Calculated properties

Q: What does hybrid DFT (HSE06) give for La5YSc4Al5SiO23N in P1?
A: The mean atomic volume is 12.6 Å3/atom.

Q: What does r²SCAN+rVV10 give for BaN2Ti in P4/nmm?
A: The net spin moment is 0.00 μB/atom.

Task: estimate the DFT (r2SCAN) result for the Bi3Ca2F20K3Sr2 (111) surface in Cmmm.
Answer: surface formation energy 0.45 J m-2

Q: What does DFT (r2SCAN) give for AsNaReTe7W5 in P1?
A: The net spin moment is 0.00 μB/atom.

Q: What does rev-vdW-DF2 give for C11F24Ge in Pc (NM calculation)?
A: The formation energy from the elements is -1.22 eV/atom.

Q: What does DFT (r2SCAN) give for BiGa2Mg3Pt6 in I4/mmm?
A: The net spin moment is 0.00 μB/atom.

Q: What does r²SCAN+U give for Cr5Mg6O24V in P21/m?
A: The crystallographic density D_x is 3.18 g/cm3 and the ΔE vs. competing phases is 43 meV per atom.

Task: estimate the DFT (r2SCAN) result for CN3Ta4 in C2.
Answer: crystallographic density D_x 14.79 g/cm3, ΔE vs. competing phases 101 meV per atom, crystal binding energy relative to isolated atoms 7.82 eV/atom and Fermi-level density of states 0.44 per eV per atom

Task: estimate the DFT (r2SCAN) result for AlBiO6RhY in P-1.
Answer: formation energy from the elements -2.33 eV/atom

Q: What does DFT (r2SCAN) give for the BBa2LaO5 (213) surface in I4/mcm (remark: perhaps lowered by a distortion)?
A: The surface formation energy is 0.36 J m-2.

Q: What does DFT (r2SCAN) give for Al4P8Si3 in P3m1?
A: The mean atomic volume is 19.9 Å3/atom.

Task: estimate the hybrid DFT (HSE06) result for Ge2OS in R-3.
Answer: formation energy from the elements -0.60 eV/atom

Task: estimate the DFT (r2SCAN) result for As7HeSc7 in R3 (NM calculation).
Answer: calculated band-gap energy 0.00 eV

Task: estimate the DFT (r2SCAN) result for Bi2Fe4Ir3Ti9 in P4mm.
Answer: calculated band-gap energy 0.00 eV

Task: estimate the hybrid DFT (HSE06) result for PbSi2O5 in P21/c.
Answer: net spin moment 0.00 μB/atom

Q: What does a learned potential, on slabs that it relaxed and DFT didn't give for Ga5Ge3KSe4Si12 in P-3m1?
A: The area-weighted surface energy of the Wulff shape (MLIP-relaxed slabs, no DFT relaxation) is 0.57 J m-2, the surface area share of the dominant form in the equilibrium morphology (slabs relaxed by ML potential, not DFT) is 63 %, the flatness of the Wulff polyhedron based on surface slabs relaxed only with a machine-learned force field is 3.23, the Wulff shape elongation (MLIP-relaxed slabs, no DFT relaxation) is 1 and the sphericity of the equilibrium crystal shape from slabs relaxed with a machine-learning potential rather than DFT is 0.73.

Q: What does DFT (r2SCAN) give for the NbRe2Ta2 (112) surface in I4/mmm?
A: The work function φ is 4.27 eV.

Task: estimate the DFT (r2SCAN) result for C8Hf2Sc4SnTa4 in P2/m.
Answer: maximum local magnetic moment 0.10 μ_B, μ_0M 0.04 T and magnitude of the spin polarization at the Fermi level 11 %

Q: What does DFT (r2SCAN) give for B32Co3Mn5 in P2/m (remark: the magnetic order is undecided)?
A: The maximum local magnetic moment is 0.79 μ_B, the μ_0M is 0.22 T, the magnitude of the spin polarization at the Fermi level is 31 % and the energy of the lowest non-ferromagnetic order relative to the ferromagnetic state is -3 meV per magnetic atom.

Q: What does DFT (r2SCAN) give for Al2BeGa4Mg2Te12 in C2?
A: The mean atomic volume is 31.4 Å3/atom.

Task: estimate the DFT (r2SCAN) result for Co7GeMg4 in P-3m1.
Answer: crystallographic density D_x 5.97 g/cm3, crystal binding energy relative to isolated atoms 3.69 eV/atom and Fermi-level density of states 0.585 per eV per atom

Task: estimate the r²SCAN+U result for Sr3MoO6 in R-3.
Answer: net spin moment 0.00 μB/atom

Task: estimate the DFT (r2SCAN) result for N48TaW30 in P-31m.
Answer: formation energy from the elements -0.50 eV/atom

Task: estimate the DFT (PBEsol) result for TiAl2 in C2/m.
Answer: mean atomic volume 15.6 Å3/atom
As measured, TiAl2 (Cmmm) has a volume of 16.09 Å³/atom (diffraction).

Q: What does DFT (r2SCAN) give for N11Y9 in P4/mmm?
A: The net spin moment is 0.00 μB/atom.

Q: What does r²SCAN+rVV10 give for CdVO3Cl in Pnma?
A: The crystallographic density D_x is 4.61 g/cm3, the ΔE vs. competing phases is 109 meV per atom and the crystal binding energy relative to isolated atoms is 4.69 eV/atom.

Task: estimate the r²SCAN+rVV10 result for F6KOs in R-3.
Answer: mean atomic volume 13.9 Å3/atom
In the lab, it shows a volume of 15.14 Å³/atom (diffraction).

Task: estimate the DFT (r2SCAN) result for Au2C2SiTi4 in P63/mmc.
Answer: mean atomic volume 13.9 Å3/atom

Q: What does DFT (r2SCAN) give for NaPd6SiSr in F-43m?
A: The formation energy from the elements is -0.52 eV/atom.

Task: estimate the DFT (r2SCAN) result for α-La2S3.
Answer: incompressibility 74 GPa

Task: estimate the r²SCAN+rVV10 result for In6NaSb6 in R-3m.
Answer: mean atomic volume 33.9 Å3/atom

Q: What does DFT (r2SCAN) give for Co2NZr4 in Fd-3m?
A: The mean atomic volume is 16.1 Å3/atom.